Simulation summary

Ti₃CN₂ [Immm, no. 71], -2.4% equibiaxial strain in (001), other strain components zero; DFT (PBE); computed VBM–CBM gap: 0.0 eV
PbZrO₃ [Amm2, no. 38], +1% equibiaxial strain in (010), other strain components zero; PW91; computed VBM–CBM gap: 2.7 eV
MgAl₂ZrO₆ [R32, no. 155], P = 6 GPa; HSE06@PBE; computed VBM–CBM gap: 5.7 eV
Gd₂O₃ [P3̄m1, no. 164], in the unit cell of La₂O₃; PW91; computed VBM–CBM gap: 2.4 eV; vs experiment: unstrained Gd2O3 (cubic, Ia-3): band gap 5.4 eV
Rb₃TaO₈ [I4̄2m, no. 121], +2.4% strain applied along the [100] axis; AM05; computed VBM–CBM gap: 3.4 eV
CuAu-ordered Ga₂SbAs, +1% equibiaxial strain in (001), other strain components zero; HSE06 hybrid DFT; computed VBM–CBM gap: 0.3 eV; vs experiment: unstrained GaAs0.5Sb0.5 (alloy, F-43m): band gap 0.81 eV
perovskite-type Mn₄C, biaxial ε_∥ = -2%, (111) plane; DFT (PBE) (remark: doubtful); computed VBM–CBM gap: 0.0 eV
Sb2O3 [P-3m1], at 3 GPa; DFT (PBEsol); computed VBM–CBM gap: 0.2 eV; vs experiment: Sb2O3 (Fd-3m) at ambient pressure: optical gap 4.0 eV (roughly, for indirect transitions, at an unstated temperature, by optical measurements)
TiPI [P3m1]; r2SCAN+rVV10; computed VBM–CBM gap: 1.0 eV
GeYSb3Te7 [P3m1]; rev-vdW-DF2; computed VBM–CBM gap: 0.4 eV
γ-Sn₃N₄; HSE06@PBE; computed VBM–CBM gap: 1.2 eV; vs experiment: band gap 1.55 eV (γ, spinel)
InGa₃P₄ [R3m, no. 160]; DFT (PBE); computed VBM–CBM gap: 0.9 eV
CdMnTe₂ [Pmmm, no. 47], sheared by +1.2% between the [010] and [100] axes; revTPSS; computed VBM–CBM gap: 0.0 eV; vs experiment: unstrained CdMnTe2 (alloy, F-43m): band gap 2.1 eV (293 K, optical absorption edge)
MgNb₂O₆ [P4₂/mnm, no. 136]; DFT (PBE); computed VBM–CBM gap: 2.2 eV; vs experiment: MgNb2O6 (Pbcn): optical gap 4.2 eV (single crystal, 15 K, optical absorption edge)
CdSn₅S₆ [Cmm2, no. 35]; HSE06@PBE; computed VBM–CBM gap: 0.5 eV
NbO₂ [I4₁/amd, no. 141], +3% strain applied along the [001] axis; TPSS; computed VBM–CBM gap: 0.0 eV; vs experiment: unstrained NbO2 (I41/a): band gap 0.88 eV